| Formula | Symmetry | System | Theory | Remark | Result | lab value |
|---|---|---|---|---|---|---|
| BaPdZn2Ga | #44 | at 2 GPa | r2SCAN | - | lattice constant a 4.491 Å; lattice constant b 4.494 Å; lattice constant c 10.39 Å; density 7.038 g/cm³; mean distance to the nearest neighbour 2.721 Å; mean distance from the Pd site to its 4 nearest neighbours 2.553 Å | - |
| Sn2PbSi5 | P-42m | - | TPSS | - | volume 26.3 Å³ per atom | - |
| Ag2CdGeSe4 | #82 | - | r2SCAN | - | hole mass (harmonic mean over directions) 0.251 m_e; highest zone-centre vibration of the computed cell 257.0 cm⁻¹ | - |
| SrRhGe2Si | #107 | - | PBEsol | without LO-TO splitting | highest zone-center phonon 335 cm⁻¹ | - |
| Zr6Ta3Ir2Rh | #65 | - | PBEsol | - | volume 18.4 Å³ per atom | - |
| LaCoNiP2 | #119 | - | r2SCAN | - | density of states within about 0.2 eV of the Fermi level 0.423 states/eV per atom; spin polarisation near the Fermi level 10.10 %; largest spin moment on one atom 1.210 μB | - |
| FeRh2In | R-3m | +1% biaxial strain in the (0001) plane | PBEsol+DMFT | not the ground state | largest lasting moment of a d shell in the paramagnet 3.057 μB; largest instantaneous moment of a d shell 3.167 μB | - |
| NiRu2 | P-3m1 | - | r2SCAN | - | phonon-limited resistivity at 300 K 16.1 μΩ cm | - |
| GaAl5Sb6 | #156 | - | M06-2X | - | calculated smallest direct gap 3.581 eV | - |
| NiAs-type IrSn | P63/mmc | +0.5% biaxial strain in the (11-20) plane | optB88-vdW | - | volume 20.0 Å³ per atom | unstrained IrSn (P63/mmc): volume 19.05 Å³/atom (diffraction) |
| Hg3SbAs2P3 | #157 | - | r2SCAN+D3(BJ) | - | highest zone-centre vibration of the computed cell 409.0 cm⁻¹; energy of mixing from HgAsP and HgSbP in the P3m1 structure 3.024 meV/atom | - |
| Cu3AsO2Se2 | C2 | - | MACE-MPA-0 (machine-learned potential) | - | formation energy -0.46 eV per atom | - |
| Pt9Al2Ga | #164 | - | PBEsol | - | density of states within about 0.4 eV of the Fermi level 0.579 states/eV per atom | - |
| IrCd2 | #225 | - | LDA | - | lowest optical phonon at the zone centre (negative if imaginary) 144.9 cm⁻¹ | - |
| Cd2Al2O5 | Ima2 | - | r2SCAN | - | electron effective mass 0.29 electron masses | - |
| Ca3Tl3SeS2Cl3 | Cm | -2% uniaxial strain along [100] | r2SCAN+rVV10 | - | energy relative to the unstrained cell 1.549 meV/atom; uniaxial stress, positive in tension -0.877 GPa | - |